Simulation summary

A (11-20) film of Ti2O3 (about 8 Å thick, with Se for the outermost O) was studied in DFT-LDA, where its calculated band gap equals 0.00 eV.

Within vdW-DF-C09, CaCu2Al (R-3m) is found to have a calculated band gap of 0.00 eV.

In4Te3S (Pm) was studied in HSE06 hybrid DFT, where its calculated band gap equals 0.00 eV.

PdV4Ta4 (Cm) was studied in HSE06 hybrid DFT, where its calculated band gap equals 0.00 eV.

GaInS2 (C2/c) was studied in HSE06 hybrid DFT, where its calculated band gap equals 1.19 eV.

The (010) surface of NiAsS (Pca21) (5.6 Å film) was studied in PBEsol+DMFT, where its calculated band gap equals 0.00 eV.

Ti2CoS4(001) (C2/m) (15.3-Å-thick slab) was studied in HISS, where its calculated band gap equals 0.00 eV.

CsAgBr3 (I4/mmm) was studied in PBEsol+D3(BJ), where its calculated band gap equals 0.00 eV.

In2CdSiAs4 (I-42m) was studied in PBEsol0, where its calculated band gap equals 1.64 eV.

Within HSE06 hybrid DFT, NiRuY2(110) (P4/mmm) (4.7-Å-thick slab) is found to have a calculated band gap of 0.00 eV.

Within HSE12s+SOC, the (11-20) surface of HfTaB4 (P6/mmm) (4.7 Å film) is found to have a calculated band gap of 0.00 eV.

Within HSE06 hybrid DFT, Zr4TiZn5 (P4/mmm) is found to have a calculated band gap of 0.00 eV.

Within DFT (PBEsol), Pd2Ta(010) (Immm) (3.8-Å-thick slab) is found to have a calculated band gap of 0.00 eV.

Within r2SCAN meta-GGA, nickel monosilicide (P4/mmm) is found to have a calculated band gap of 0.00 eV. As measured, NiSi (Pnma) has a band gap of 0 eV (metallic, no gap).

A 2D sheet of Y2CI2 (R-3m) (2L) was studied in HSEsol, where its calculated band gap equals 1.11 eV.

Within OFR2, Al4Ni2PtIr(100) (I4mm) (8.1-Å-thick slab) is found to have a calculated band gap of 0.00 eV.

PtNi3La2Si4 (P-4m2) was studied in HSE06 hybrid DFT, where its calculated band gap equals 0.00 eV.

A 2D sheet of MoCu2Se4 (P-42m) (2L) was studied in HSEsol, where its calculated band gap equals 1.60 eV.

Within vdW-DF-C09, InSbSe (Pm) is found to have a calculated band gap of 0.82 eV.

PtSeO3 (P21/m) was studied in HSE06 hybrid DFT, where its calculated band gap equals 3.24 eV.

The (001) surface of AuZn (P213) (10.0 Å film) was studied in vdW-DF3-opt1, where its calculated band gap equals 0.00 eV. Experiment gives bulk AuZn (CsCl type, Pm-3m) a band gap of 0 eV (a metal, no gap).

Within DFT-LDA, Zn2Hg3Te5 (Imm2) is found to have a calculated band gap of 0.00 eV.

HfSrP2 (R3m) was studied in DFT-LDA, where its calculated band gap equals 0.00 eV.

Within r2SCAN+D3(BJ), the (010) surface of CaPd2Sn (Pmmn) (10.2 Å film) is found to have a calculated band gap of 0.00 eV.

Within DFT (PBEsol), Zn2HgSSe2(010) (Cm) (4.0-Å-thick slab) is found to have a calculated band gap of 1.93 eV.

Ga2NbTa2(100) (P4/mbm) (6.8-Å-thick slab) was studied in HSE06 hybrid DFT, where its calculated band gap equals 0.00 eV.

Within HSE06 hybrid DFT, Ni6Pt2Fe (C2/m) is found to have a calculated band gap of 0.00 eV.

Within r2SCAN meta-GGA, the (001) surface of Fe2Pd6Ag (C2/m) (7.6 Å film) is found to have a calculated band gap of 0.00 eV.

The (10-11) surface of hexagonal Gd2O2S (P-3m1) (5.9 Å film) was studied in HSE06 hybrid DFT, where its calculated band gap equals 0.84 eV. Experiment gives bulk Gd2O2S (P-3m1) an optical gap of 4.6 eV (roughly, at an unstated temperature).

Within HSE06 hybrid DFT, Ir3PtAl4 (Pmmm) is found to have a calculated band gap of 0.00 eV.

GaZnZr4C2(11-20) (P-6m2) (8.2-Å-thick slab) was studied in HSE06 hybrid DFT, where its calculated band gap equals 0.00 eV.

Within HSE06 hybrid DFT, PdY2Ca (P4/mmm) is found to have a calculated band gap of 0.00 eV.